First-principles data

Within hybrid DFT (HSE06), CaAl₂TiO₆ (space group R32) is found to have a theoretical minimum direct band gap of 3.502 eV.

CuPt-ordered GaAlAs₂ (space group R3m) was studied in GW (G0W0 from PBE), where its theoretical minimum direct band gap equals 1.724 eV.

Within DFT (r2SCAN), InAl₃O₆ (space group R3) (+3% biaxial strain in the (11-20) plane) is found to have a theoretical minimum direct band gap of 4.156 eV.

Within DFT (PBE), Sc₂InAl₂N₅ (space group R-3m) (-1% uniaxial strain along [0001]) is found to have a theoretical minimum direct band gap of 2.426 eV.

Within PBE0@PBE, YAl₃N₄ (space group Cm) is found to have a theoretical minimum direct band gap of 4.785 eV.

Within RPBE, Cd4SeTe3 (space group Cm) is found to have a theoretical minimum direct band gap of 0.610 eV.

Within DFT (PBE), wurtzite AlN (space group P63mc) is found to have a theoretical minimum direct band gap of 4.006 eV. In the lab, it shows a band gap of 6.2 eV (2H, direct).

Within DFT (PBE), silica (space group P6₂22) is found to have a theoretical minimum direct band gap of 5.639 eV. Experiment gives SiO2 (P42/mnm) an optical gap of 8.75 eV (single crystal, 290 K, optical absorption threshold).

Ba3ZrTi2O9 (space group Cmm2) (at 2.5 GPa) was studied in PW91, where its theoretical minimum direct band gap equals 2.372 eV.

Within DFT (PBEsol), Th₂N₂S (space group I4/mmm) is found to have a theoretical minimum direct band gap of 1.857 eV.

Within hybrid DFT (HSE06), tetragonal BTO (space group P4mm) is found to have a theoretical minimum direct band gap of 3.797 eV. As measured, it has a smallest direct gap of 3.13 eV (tetragonal, single crystal, 298 K, from k^2 extrapolation, optical absorption edge).

Within B3LYP, BST50 (space group P4mm) is found to have a theoretical minimum direct band gap of 4.053 eV. In the lab, BaSrTi2O6 (alloy, Pm-3m) shows a smallest direct gap of 3.96 eV (film, optical transmittance).

A sheet of Hf2TiS6 (+0.75% biaxial strain in its plane) was studied in DFT (PBEsol), where its theoretical minimum direct band gap equals 0.579 eV.

Within PBE0@PBE, gamma-Zn₃P₂O₈ (space group P2₁/c) is found to have a theoretical minimum direct band gap of 6.592 eV.

Within DFT-LDA, Zn₂InSc₃O₈ (space group R-3m) is found to have a theoretical minimum direct band gap of 3.090 eV.

Al₄TeSe₂S (space group P3) was studied in MS2, where its theoretical minimum direct band gap equals 1.480 eV.

LiH₂N (space group P4₂/ncm) was studied in HSE06@PBE, where its theoretical minimum direct band gap equals 4.880 eV.

AlBN₂ (space group P-4m2) (+1% biaxial strain in the (100) plane) was studied in HSE06@PBE, where its theoretical minimum direct band gap equals 4.385 eV.

Within PW91, alpha-cesium chloride (space group Pm-3m) (-0.5% biaxial strain in the (111) plane) is found to have a theoretical minimum direct band gap of 5.086 eV. Experiment gives unstrained CsCl (Pm-3m) a band gap of 8.2 eV.

Within DFT (r2SCAN), La2LuAlO6 (space group P-6m2) is found to have a theoretical minimum direct band gap of 4.020 eV.

cubic potassium bismuthide (+2% uniaxial strain along [110]) was studied in GW (G0W0 from PBE), where its theoretical minimum direct band gap equals 0.624 eV.

Within GW (G0W0 from PBE), lanthanum silver oxysulfide (space group P3m1) (+6.75% shear strain between [1-100] and [0001]) is found to have a theoretical minimum direct band gap of 0.906 eV.

BaTaNO₂ (space group P4/mmm) was studied in HSEsol, where its theoretical minimum direct band gap equals 1.412 eV.

PbGeO₂ (space group P4/nmm) was studied in WC, where its theoretical minimum direct band gap equals 1.636 eV.

InGa₃O₆ (space group R3) (-2.25% uniaxial strain along [0001], other dimensions held) was studied in HSE06@PBE, where its theoretical minimum direct band gap equals 4.111 eV. Measurements on In0.5Ga1.5O3 (alloy, monoclinic beta-Ga2O3 type (dominant), C2/m) find a band gap of 4.55 eV (film).

Li₂MgSb₂O₇ (space group I4/mmm) (at 3 GPa) was studied in PBE+D4, where its theoretical minimum direct band gap equals 1.635 eV.

Within HSEsol, β-MoSi2 (space group P6222) (+1.6% uniaxial strain along [1-100]) is found to have a theoretical minimum direct band gap of 1.011 eV.

Within vdW-DF-cx, Mg₃Cd₃Zn₂S₈ (space group C2/m) (at 3 GPa) is found to have a theoretical minimum direct band gap of 1.104 eV.

Cs₂TeSe₂ (space group Cmc2₁) (+0.8% uniaxial strain along [010]) was studied in PW91, where its theoretical minimum direct band gap equals 0.860 eV.

Within HSE06@PBE, a freestanding sheet of Sn₂SSe is found to have a theoretical minimum direct band gap of 1.385 eV.

Within GW (G0W0 from PBEsol), Sc₂AlN₃ (space group I4/mmm) (+3% uniaxial strain along [110]) is found to have a theoretical minimum direct band gap of 1.556 eV.

In₄Al₂As₅Sb (space group Cm) was studied in DFT (r2SCAN), where its theoretical minimum direct band gap equals 0.165 eV.